trigonal InGe2SbSe5 in No. 156 was studied in HSE06, where its calculated minimum direct band gap equals 0.885 eV.

Cu2InGaO4 in P-3m1 (-1.2% biaxial strain in the (0001) plane) was studied in PBE, where its calculated minimum direct band gap equals 0.893 eV.

Within GLLB-SC, α-quartz silica in No. 152 (+2% axial strain in the [0001] direction) is found to have a calculated minimum direct band gap of 10.00 eV. When unstrained SiO2 (P42/mnm) is measured, the optical gap is 8.75 eV (single crystal, 290 K, optical absorption threshold).

trigonal HfSi2C3 in No. 156 was studied in PBE, where its calculated minimum direct band gap equals 1.052 eV.

Within HSEsol, orthorhombic Ga2AlAs2Sb in No. 44 is found to have a calculated minimum direct band gap of 1.174 eV.

Within PBE0, wurtzite AlAs in P63mc is found to have a calculated minimum direct band gap of 3.285 eV. As measured, AlAs (zincblende, F-43m) has a smallest direct gap of 3.02 eV (300 K, earlier measurement quoted from literature).

Within AM05, cubic CdRh2O4 in No. 227 is found to have a calculated minimum direct band gap of 0.747 eV.

wurtzite MgO in P63mc (on the lattice of ZnO) was studied in HSE03, where its calculated minimum direct band gap equals 5.051 eV. Measurements on unstrained MgO (rocksalt, Fm-3m) find a band gap of 7.67 eV (direct).

triclinic Mg4HfSnSi2N8 in No. 1 was studied in HSEsol, where its calculated minimum direct band gap equals 3.933 eV.

Within PBE, Tl2As2SnS6 in P-3 is found to have a calculated minimum direct band gap of 1.139 eV. In experiments on it, the band gap is 1.68 eV (powder, diffuse reflectance).

orthorhombic FePI in No. 31 (keeping the FeAsI lattice) was studied in HSE06, where its calculated minimum direct band gap equals 1.492 eV.

A two-dimensional crystal of In6Se5S was studied in HSE06@PBE, where its calculated minimum direct band gap equals 2.226 eV.

LiNO3 in R3m was studied in PBE0@PBE, where its calculated minimum direct band gap equals 5.400 eV.

rutile germanium dioxide (under +1.5% shear between [110] and [001]) was studied in HSEsol, where its calculated minimum direct band gap equals 3.040 eV. As measured, unstrained GeO2 (rutile, P42/mnm) has a band gap of 4.68 eV.

Within HSE06@PBE, orthorhombic ordered PbS0.5Se0.5 in No. 38 is found to have a calculated minimum direct band gap of 1.409 eV. As measured, PbS0.5Se0.5 (alloy, Fm-3m) has a band gap of 0.33 eV (300 K).

Within revTPSS, orthorhombic scandium(III) selenide in No. 62 (+1% biaxial strain parallel to (100)) is found to have a calculated minimum direct band gap of 0.337 eV. Experiment gives unstrained Sc2Se3 (Fddd) a band gap of 2.13 eV.

tetragonal BaAl2ZrO6 in No. 121 was studied in revPBE, where its calculated minimum direct band gap equals 3.055 eV.

Within r²SCAN+rVV10, rocksalt scandium nitride is found to have a calculated minimum direct band gap of 1.274 eV. As measured, it has a smallest direct gap of 2.1 eV (rock-salt).

monoclinic Hf2ZrTiO8 in No. 3 (+1.6% axial strain in the [001] direction) was studied in HSE06, where its calculated minimum direct band gap equals 4.551 eV.

Within GW (G₀W₀@PBE), orthorhombic silicon diselenide in No. 72 (+1.5% biaxial strain parallel to (001)) is found to have a calculated minimum direct band gap of 3.513 eV.

tetragonal lead-tin yellow type I in No. 135 was studied in PBEsol0, where its calculated minimum direct band gap equals 3.882 eV.

Within PBE, trigonal Mg3SSeTe in No. 156 (+0.5% axial strain in the [11-20] direction) is found to have a calculated minimum direct band gap of 1.411 eV.

Within HSE06, NaI in Fm-3m is found to have a calculated minimum direct band gap of 4.894 eV. Measurements on it find a band gap of 5.9 eV.

trigonal Mg4GeSiO8 in No. 156 ((10-10) plane strained biaxially by +2.25%, remaining dimensions unchanged) was studied in PBEsol, where its calculated minimum direct band gap equals 3.616 eV.